Calculated properties

compound  space group  case  theory  remark  result  expt.
ScIrGa  P-6m2  -  GGA-PBEsol  -  density of states within about 0.2 eV of the Fermi level 0.571 states/eV per atom; mean Fermi velocity 4.728 10⁵ m/s; shear modulus (Hill average) 45.78 GPa; Young's modulus (Hill average) 125.0 GPa; elastic constant C11 281.8 GPa; elastic constant C12 191.4 GPa  -
HfZnNi  I4mm  -  r²SCAN  -  volume 15.0 Å³ per atom  -
TiAu2  I4/mmm  -2.4% biaxial strain in the (100) plane  GGA-PBEsol  -  calculated band gap 0.00 eV  -
CsLiMgO2  C2/m  -  DFT-LDA  -  volume 14.4 Å³ per atom  -
Ni4HgSb  C2/m  -  HSE  -  formation energy 0.05 eV per atom  -
cubic double perovskite Ba2ZnWO6  -  -  DD-RSH-CAM  -  calculated band gap 5.64 eV  -
Ba3WO6  C2/m  -  HSE06+BSE  -  binding energy of the lowest direct exciton 0.936 eV; energy of the lowest bright exciton 3.964 eV; refractive index at 589 nm with excitons 2.201  -
Bi2S3  R-3c  -  GGA-PBEsol  -  volume 27.2 Å³ per atom  Bi2S3 (Pnma): volume 25.11 Å³/atom (diffraction)
SbAs3S2Se4  Cm  -  rVV10  -  volume 24.4 Å³ per atom  -
3R-AgInO2  -  -  HSE  -  calculated band gap 1.62 eV  optical gap 1.9 eV (optical onset)
CaZnF4  I41/a  -  HSE  doubtful: it includes the strain energy of another functional's geometry  formation energy -3.28 eV per atom  -
ZrIr2Zn  P4/mmm  -  MACE-MPA-0 (machine-learned potential)  -  lowest optical phonon at the zone centre (negative if imaginary) 111.8 cm⁻¹  -